Calculated properties

## 6H-zinc selenide (P63mc), uniaxial strain ε = +1.5% along [1-100]
RPBE results
calculated minimum direct band gap: 1.481 eV
experiment: unstrained ZnSe (zincblende, F-43m): band gap = 2.7 eV (298 K)

## SbVS4 (P-6m2), spins ferromagnetic
LDA results
remark: doubtful: it includes the strain energy of another functional's geometry
heat of formation: -0.43 eV per atom

## ZnInAlO4 (Imma)
HSE06 results
calculated minimum direct band gap: 3.872 eV

## Ba2AlTaO6 (barium aluminum tantalate) (Fm-3m)
SevenNet-l3i5 (machine-learned potential) results
remark: without LO-TO splitting
highest Γ-point phonon frequency: 744 cm⁻¹

## PdAsSe (Immm)
PBE+D3(BJ) results
a-axis length: 3.686 Å
b-axis lattice constant: 5.458 Å
cell parameter along the c axis: 10.69 Å
calculated density: 8.043 g/cm³
avg. NN distance r_NN: 2.650 Å
minimum first-shell coordination distance d_min of Pd: 2.630 Å
experiment: PdAsSe (kalungaite, Pa-3): density = 7.59 g/cm³ (calculated from X-ray cell, natural mineral)

## Zr4TiN5 (R-3m)
PET-OMat-S (machine-learned potential) results
heat of formation: -1.78 eV per atom

## SnO (tin monoxide) (Pmn21), uniaxial strain ε = -0.5% along [001]
PET-OMat-S+D3(BJ) (machine-learned potential) results
E_strain: 0.049 meV atom⁻¹
uniaxial stress (+ tensile, − compressive): -0.117 GPa

## ZrTi3O8 (Pm), +2% uniaxial strain along [100]
PBEsol results
a-axis length: 6.157 Å
b-axis lattice constant: 3.814 Å
cell parameter along the c axis: 9.007 Å
calculated density: 2.848 g/cm³
avg. NN distance r_NN: 1.859 Å
minimum first-shell coordination distance d_min of Zr: 1.938 Å

## WNb2ReS8 (Pmm2), ε_biax = -3% in the (001) plane, all other strains zero
r²SCAN+D3(BJ) results
avg. NN distance r_NN: 2.397 Å
minimum first-shell coordination distance d_min of W: 2.392 Å
longest W bond length in the first coordination shell: 2.402 Å

## γ-silicon nitride (Fd-3m)
PBE results
remark: without LO-TO splitting
highest Γ-point phonon frequency: 937 cm⁻¹
experiment: Si3N4 (P63/m): highest zone-centre phonon = 1047 cm⁻¹ (Raman)

## Mg2Cu5 (I4/mmm)
PBE results
V/N: 14.0 Å³/atom

## Pb2GaNbO6 (P4/mmm)
PBEsol results
directional harmonic mean hole mass ⟨1/m_h*⟩⁻¹: 0.465 m_0

## MgAg6Cl8 (Fm-3m), -1.6% biaxial strain in the (110) plane
PET-OMAD-S (machine-learned potential) results
V/N: 21.2 Å³/atom

## SnSi5C6 (P3m1), uniaxial strain ε = +2.4% along [0001]
PBE results
V/N: 11.6 Å³/atom

## BaCaTi2O6 (Pmm2)
rSCAN results
remark: doubtful
conduction-band effective mass: 0.75 m_0

## Ta2WGe6 (C222)
WC+SOC results
electronic density of states near the Fermi level (within about 0.2 eV): 0.313 states/eV per atom